CoBa2SbO6 (No. 139); r2SCAN meta-GGA; maximum local moment m_max: 2.84 Bohr magnetons; magnetization: 0.00 T; energetic preference for ferromagnetism over the lowest-lying alternative ordering: -63 meV per magnetic atom
V5B4S4 (No. 10); DFT (PBE); calculated density: 4.71 g/cm^3; energy relative to the most stable decomposition products: 46 meV per atom; E_coh per atom: 5.79 eV per atom; total DOS at the Fermi energy: 0.42 per eV per atom
EuNb4O6 (P4/mmm); r2SCAN meta-GGA; E_form: -2.62 eV per atom
MnKSb2 (No. 129); r2SCAN meta-GGA; calculated band gap E_g: 0.00 eV
Fe2Tl7F11 (No. 38); r²SCAN+U; maximum local moment m_max: 3.44 Bohr magnetons; magnetization: 0.00 T
VAg2KS4 (No. 40); r²SCAN+rVV10; V/N: 24.7 Å3/atom
LaIrPtSi (Cmcm); r2SCAN meta-GGA; E_form: -1.28 eV per atom
Cs2HgMnCl6 (Fm-3m); r2SCAN meta-GGA; V/N: 28.3 Å3/atom
CuTm5Si2 (No. 63); r2SCAN meta-GGA; calculated density: 8.62 g/cm^3; energy relative to the most stable decomposition products: 40 meV per atom; total DOS at the Fermi energy: 0.55 per eV per atom
TlRuP2O8 (No. 148); r2SCAN meta-GGA; calculated band gap E_g: 0.70 eV
potassium metatantalate (KTaO3) (No. 46), compare: structure; RPBE; volume V from the Hammer–Hansen–Nørskov functional (RPBE): 16.44 Å3/atom; ΔE_f (RPBE): -2.477 eV per atom [lab value: KTaO3 (Pm-3m): volume 12.69 Å³/atom (298 K, diffraction); KTaO3 (perovskite, Pm-3m): formation enthalpy -1408 kJ/mol (powder, calorimetry)]
CaMnZnSb2 (P-3m1); r2SCAN meta-GGA; E_form: -0.60 eV per atom